Simulation summary

formula	symmetry	case	method	remark	result	observed
monoclinic Rb2H4AsPO8	C2	-	optB88-vdW	-	calculated smallest direct gap 4.405 eV	-
trigonal Sr2SnTe3	P-3m1	-	r2SCAN50	-	volume 35.6 Å³/atom	-
tetragonal Sc4ZrAg5	P4/mmm	-	r2SCAN+D3(BJ)	-	formation energy -0.22 eV/atom	-
orthorhombic Au2CdGeTe4	Amm2	-	DFT-HSE06	doubtful: it includes the strain energy of another functional's geometry	formation energy -0.14 eV/atom	-
rhombohedral InSnPS6	R3	-	MACE-MPA-0 (machine-learned potential)	-	lowest optical phonon at the zone centre (negative if imaginary) 90.79 cm⁻¹	-
CdZn2HgSe4	I-4	-	DFT-PBEsol	-	calculated smallest direct gap 0.364 eV	-
monoclinic In4HgSe3	P2/c	-	PET-MAD-S 1.6 (machine-learned potential)	-	formation energy -0.42 eV/atom	-
orthorhombic ThSeF2	Pmmn	-	DFT-r2SCAN	-	transverse speed of sound in a polycrystal 2.363 km/s; elastic Debye temperature 304.4 K	-
TlHF2	R-3m	-	DFT-PBEsol	-	calculated band gap 3.73 eV	-
Sc3SnC2	P63/mmc	-	SevenNet-l3i5 (machine-learned potential)	-	shear modulus (Hill average) 57.99 GPa; Young's modulus (Hill average) 144.3 GPa; elastic constant C11 180.1 GPa; elastic constant C12 62.29 GPa; elastic constant C13 56.08 GPa; elastic constant C33 144.0 GPa	-
In5GaAl2N4As4	Pm	-	PET-MAD-S 1.6 (machine-learned potential)	-	elastic Debye temperature 326.5 K	-
Zn5In2S8	I-4m2	+1.6% uniaxial strain along [110]	DFT-HSE06	-	mean transverse strain -0.530 %	-
monoclinic PbSnCdSe3	P2_1/m	-	PBE0	-	calculated smallest direct gap 1.916 eV	-
tetragonal Fr2AsOF5	I4mm	-	DFT-PBEsol	doubtful: the cell isn't fully relaxed	elastic constant C13 13.85 GPa; elastic constant C33 24.96 GPa; elastic constant C44 6.01 GPa; Poisson's ratio (Hill average) 0.352; longitudinal speed of sound in a polycrystal 2.145 km/s; transverse speed of sound in a polycrystal 1.026 km/s	-
hexagonal Pt2Si	P6_3/mmc	-	DFT-r2SCAN	-	formation energy -0.44 eV/atom	Pt2Si (I4/mmm): formation enthalpy = -213.4 kJ/mol
monoclinic CuAg2Sn4	C2/m	-	DFT-r2SCAN	-	formation energy 0.09 eV/atom	-
FeCoCd	P3m1	on the lattice of FeCoIn	DFT-r2SCAN	-	density of states within about 0.2 eV of the Fermi level 0.855 states/eV per atom; spin polarisation near the Fermi level -64.24 %; largest spin moment on one atom 2.924 μB	-
rhombohedral NpO2F2	R-3m	under uniaxial strain of +3% in the [11-20] direction	MACE-MPA-0+D3(BJ) (machine-learned potential)	without LO-TO splitting	highest zone-center phonon 936 cm-1	-
tetragonal La4AsSe7	P-4m2	-	SG4	-	volume 24.4 Å³/atom	-
TaNbCo2Ag4	P-4m2	-	LAK	-	calculated band gap 0.00 eV	-
ZnAl2O4 spinel	-	ε_biax = +3.6% in the (111) plane	DFT-PBEsol	-	electron effective mass 0.32 m_e	-
Cs2MgSnTe4	I-42m	-	PET-MAD-S 1.6 (machine-learned potential)	-	bulk modulus 17 GPa	-
monoclinic Zr3S3Se2Te	Cm	ε_biax = -3% in the (001) plane	rev-vdW-DF2	-	volume 23.9 Å³/atom	-
cubic TiTaMoIr	F-43m	-	DFT-r2SCAN	-	lattice constant a 6.306 Å; density 13.70 g/cm³; mean distance to the nearest neighbour 2.730 Å	-
CoPt3GeSi3	Pm	-2.4% biaxial strain in the (010) plane	MACE-MPA-0 (machine-learned potential)	-	energy relative to the unstrained cell 12.10 meV/atom; mean in-plane stress, positive in tension -5.558 GPa	-
Mg5Ni6Al	Immm	-	MACE-MPA-0 (machine-learned potential)	-	formation energy -0.24 eV/atom	-
tetragonal BaMn2Si2	I4/mmm	-	DFT-PBEsol	-	volume 19.3 Å³/atom	-
trigonal Sn2In2Te5	P3m1	P3m1 chemical order, 36% hetero-pairs	MACE-MPA-0 (machine-learned potential)	doubtful: it includes the strain energy of another functional's geometry	formation energy -0.29 eV/atom	-
orthorhombic Ti2MoGe2Si4	C222	-	PET-OMAD-S (machine-learned potential)	-	formation energy -0.55 eV/atom	-
monoclinic Cs4CdZnSn2	C2/m	-	DFT-PBEsol	-	bulk modulus 12 GPa	-
C4H9NO4Se	Pc	-0.8% biaxial strain in the (001) plane	HSE06+D3(BJ)	-	calculated band gap 5.17 eV	-
orthorhombic LaNiO3	Imma	ε_biax = -4.5% in the (001) plane	DFT-r2SCAN	-	volume 10.6 Å³/atom	unstrained LaNiO3 (R-3c): volume = 11.25 Å³/atom (diffraction)